DFT (LDA) gives TiS (P63/mmc) a formation energy per atom of -1.67 eV per atom. In experiments on it, the formation enthalpy is -271.96 kJ/mol (NiAs type, 298 K). DFT-r2SCAN predicts that Na2UTeO7 (Ama2) has a formation energy per atom of -2.25 eV per atom. DFT-HSE06 predicts that CuNbO3 (C2/m) has a formation energy per atom of -2.07 eV per atom. r2SCAN+rVV10 gives As4Se3S3 (P21/m) a formation energy per atom of -0.11 eV per atom. DFT-r2SCAN gives Li5YS4 (P2/m) a formation energy per atom of -1.74 eV per atom. DFT-r2SCAN predicts that KLiSe (P4/nmm) has a formation energy per atom of -1.41 eV per atom. DFT-HSE06 gives Si2(CN2)N2 (Aea2) a formation energy per atom of -0.69 eV per atom. r2SCAN+U gives Bi3FeMo2O12 (C2/c) a formation energy per atom of -1.74 eV per atom. DFT-r2SCAN gives CaNi2Al (P63/mmc) a formation energy per atom of -0.36 eV per atom. HSEsol predicts that Cd2Sn2As3P (C2) has a formation energy per atom of -0.17 eV per atom. DFT-HSE06 predicts that Ag2HgGeSe2S2 (Pmn21) has a formation energy per atom of -0.32 eV per atom. DFT-r2SCAN predicts that SrCd2O3 (Immm) has a formation energy per atom of -1.76 eV per atom. DFT-HSE06 predicts that thortveitite-type In2Si2O7 has a formation energy per atom of -2.35 eV per atom. rev-vdW-DF2 predicts that AuAsS (Pca21) has a formation energy per atom of -0.09 eV per atom. r2SCAN+rVV10 gives Rb2CuTaTe4 (Fddd) a formation energy per atom of -0.74 eV per atom. r2SCAN+rVV10 predicts that Ca4YTe5 (I4/mmm) has a formation energy per atom of -1.84 eV per atom. DFT-r2SCAN gives RbCuZrTe3 (P21/m) a formation energy per atom of -0.96 eV per atom. DFT-r2SCAN predicts that ZnInGaTe4 (I-4) has a formation energy per atom of -0.48 eV per atom. DFT-r2SCAN predicts that Sc4Mg3Fe (Im-3m) has a formation energy per atom of 0.06 eV per atom. DFT-r2SCAN gives berlinite (AlPO4) (P3121) a formation energy per atom of -2.87 eV per atom. In the lab, it shows a formation enthalpy of -1734 kJ/mol, or -2.995 eV/atom (298.15 K, HF solution calorimetry of Juza et al.). DFT-r2SCAN gives Ta3BN2 (Immm) a formation energy per atom of -0.97 eV per atom. DFT-r2SCAN predicts that Li9SrAl3 (C2/m) has a formation energy per atom of -0.10 eV per atom. DFT-r2SCAN predicts that La2IrO6 (P42/mnm) has a formation energy per atom of -2.36 eV per atom. DFT-r2SCAN gives TiNiP2 (P63/mmc) a formation energy per atom of -0.81 eV per atom. r2SCAN+U gives K2CrO3 (C2/c) a formation energy per atom of -2.03 eV per atom. DFT-r2SCAN gives Ag5BiO4 (P21/c) a formation energy per atom of -0.45 eV per atom. DFT-r2SCAN gives Rb12Na (Im-3) a formation energy per atom of 0.02 eV per atom. HSE06+D3 gives Nd4O4Se3 (Amm2) a formation energy per atom of -2.99 eV per atom. DFT-r2SCAN predicts that BiRe2O6 (C2/c) has a formation energy per atom of -1.61 eV per atom. HSE06+D3 gives ZnInSbTe (R3m) a formation energy per atom of -0.28 eV per atom. DFT-HSE06 predicts that Sc3IrO6 (R-3) has a formation energy per atom of -2.95 eV per atom. DFT-HSE06 predicts that BaSnO2 (P21/c) has a formation energy per atom of -2.02 eV per atom.